formula & space group & case & functional & remark & ionization energy [eV] & experimental value \\
\hline
θ-aluminium oxide (001) & C2/m, #12 & 10.9 Å film & rSCAN & - & 6.98 & - \\
chalcopyrite copper indium telluride (110) & - & 8.7 Å film & LDA & - & 4.85 & - \\
rhombohedral InGaO3 (0001) & R-3, #148 & 4.7 Å film & PBE+D3 & - & 5.33 & - \\
tetragonal GeSi5 (100) & I-4m2, #119 & 5.8 Å film, hydrogen-capped & r²SCAN & - & 4.95 & - \\
trigonal Ga2AlSb3 (11-20) & P3m1, #156 & 8.8 Å film & PBE & - & 4.64 & - \\
rhombohedral ordered In0.4Ga0.6P0.2As0.8 (11-20) & R3m, #160 & 8.2 Å film & r2SCAN+D3(BJ) & - & 5.26 & - \\
InGa2Se2S & Cm & sheet, 2 layers & LDA & doubtful & 5.81 & - \\
orthorhombic LiAgF2 (100) & Pmn21, #31 & 9.4 Å film & LDA & - & 6.33 & - \\
trigonal SrCdZnAs2 (11-20) & P3m1, #156 & 4.3 Å film & HSE06@PBE & - & 4.70 & - \\
W2MoS3Se3 & - & sheet & PBE & doubtful & 5.30 & - \\
monoclinic ordered In0.4Ga0.2Al0.4P (010) & Cm, #8 & 7.9 Å film & r²SCAN & - & 5.75 & - \\
trigonal CaBe2As2 (11-20) & P-3m1, #164 & 11.4 Å film & LDA & - & 4.13 & - \\
Al2PSb & R3m & (11-20) surface, 16.6 Å film & PBE0@PBE & - & 5.42 & - \\
monoclinic Cs2AuCuO2 (010) & C2/m, #12 & 8.7 Å film & r²SCAN & - & 2.46 & - \\
orthorhombic Li2AgAlN2 (100) & Pmn21, #31 & 9.7 Å film & LDA & doubtful: the cells may differ in a second way, such as a distortion that only some of them made, so their differences needn't come from the stated change & 3.04 & - \\
wurtzite aluminum arsenide (10-10) & - & 10.5 Å film & PBE & - & 5.34 & AlAs (F-43m): ionisation energy 6 eV \\
monoclinic MoSSe & Cm, #8 & two-dimensional structure, 5 layers & LDA & doubtful & 5.37 & - \\
tetragonal Ge (germanium) & I4/mmm, #139 & (101) face, 10.3 Å film, hydrogen-capped & AM05 & - & 4.20 & - \\
skippenite (Bi2Se2Te) & R-3m, #166 & two-dimensional structure, 2 layers & r2SCAN+rVV10 & - & 5.73 & - \\
trigonal Sn2GeSTe2 (11-20) & P3m1, #156 & 4.2 Å film & r²SCAN & - & 4.93 & - \\
rutile germanium oxide (100) & P42/mnm, #136 & 4.5 Å film & r²SCAN & - & 9.02 & - \\
chalcopyrite copper aluminium diselenide (110) & - & 6.0 Å film & RPBE & - & 5.35 & - \\
monoclinic ordered W0.5Mo0.5SSe & Pm, #6 & two-dimensional structure, 1 layer & rev-vdW-DF2 & doubtful & 6.11 & - \\
trigonal ordered InSe0.5S0.5 & P-3m1, #164 & two-dimensional structure, 2 layers & HSE06@PBE & - & 6.43 & - \\
anatase-type stannic oxide (110) & - & 7.1 Å film & HSE06@PBE & - & 8.13 & SnO2 (rutile, P42/mnm): ionisation energy 8.5 eV \\
orthorhombic ordered SnS1.5Te0.5 (110) & Imm2, #44 & 10.9 Å film & PBEsol & - & 5.38 & - \\
trigonal LaYO3 (lanthanum yttrium oxide) & P-3m1, #164 & (11-20) face, 5.7 Å film & PBEsol & - & 3.87 & - \\
β-Mn2V2O7 & C2/m & (110) surface, 5.1 Å film & r²SCAN & - & 6.48 & Mn2V2O7 (phase not stated): ionisation energy 5.5 eV (film, UPS) \\
monoclinic ordered Hf0.5Ti0.5S2 & P2/m, #10 & two-dimensional structure, 1 layer & r²SCAN & - & 6.39 & - \\
monoclinic ordered GaSe0.5S0.5 & Cm, #8 & two-dimensional structure, 1 layer & r2SCAN+D3(BJ) & - & 6.23 & - \\
2H-tungsten telluride & - & two-dimensional structure, 4 layers & r²SCAN & - & 4.71 & - \\
rhombohedral ordered ZnS0.6Se0.4 (11-20) & R3m, #160 & 5.7 Å film & PBE & - & 5.88 & - \\